C6H6N2O2S (P21/c): calculated and measured properties

Volume. Calculations give 10.01 Å³/atom with r²SCAN+rVV10. In the lab it is 10.78 Å³/atom (293 K, diffraction).